[SevenNet-l3i5 (machine-learned potential)] tetragonal LaO₂TeTi (space group P4/mmm): volume = 18.9 A^3/atom
[PET-MAD-S 1.6 (machine-learned potential)] InAlSb2 (space group P-4m2): volume = 32.1 A^3/atom
[GGA-PBEsol] cubic Ga₄N₃P (space group P4̄3m), biaxially strained by -2% in the (111) plane: volume = 12.9 A^3/atom
[GGA-PBEsol] rock-salt NaCl (space group Fm-3m): volume = 21.9 A^3/atom; vs experiment: volume 22.43 Å³/atom (298 K, diffraction)
[LDA] monoclinic yttrium sesquioxide (space group P2₁/m): volume = 13.0 A^3/atom; vs experiment: Y2O3 (Ia-3): volume 14.87 Å³/atom (diffraction)
[PET-OMAD-S (machine-learned potential)] orthorhombic Cd₂MgS₂Se (space group Imm2): volume = 25.1 A^3/atom
[PW91] tetragonal ordered Hf₀.₅Ti₀.₅O₂ (space group P4̄m2): volume = 10.7 A^3/atom
[GGA-PBEsol] chalcopyrite copper aluminum selenide: volume = 21.3 A^3/atom; vs experiment: volume 21.54 Å³/atom (diffraction)
[PW91] rhombohedral Li₂NbS₆Ta (space group R3): volume = 19.6 A^3/atom
[GGA-PBE] trigonal B₂InP₃ (space group P3m1): volume = 16.2 A^3/atom
[GGA-PBE] double perovskite Sr2AlTaO6 (space group Fm-3m): volume = 12.1 A^3/atom
[CHGNet 0.3.0 (machine-learned potential)] monoclinic AlB₄GaMn₄ (space group C2/m): volume = 9.4 A^3/atom
[GGA-PBE] cubic lithium hydride (space group Fm3̄m): volume = 8.2 A^3/atom; vs experiment: volume 8.45 Å³/atom (diffraction)
[r²SCAN] cubic trivanadium silicide, at 12 gigapascals: volume = 12.2 A^3/atom; vs experiment: V3Si (Pm-3n) at ambient pressure: volume 13.24 Å³/atom (diffraction)
[GGA-PBE] Hg2ZnS3 (space group P3m1): volume = 24.6 A^3/atom
[SevenNet-0 (machine-learned potential)] monoclinic MnNiO₄Pd₂ (space group P2/m): volume = 12.0 A^3/atom